Lu2WO6 (P2/c): theory against experiment

Volume: measured: 11.96 Å³/atom (300 K, diffraction) | calculated: r²SCAN+rVV10 11.8 Å³/atom; r²SCANh 11.87 Å³/atom; HSE 11.98 Å³/atom; r²SCAN+U 11.93 Å³/atom; r²SCAN 11.92 Å³/atom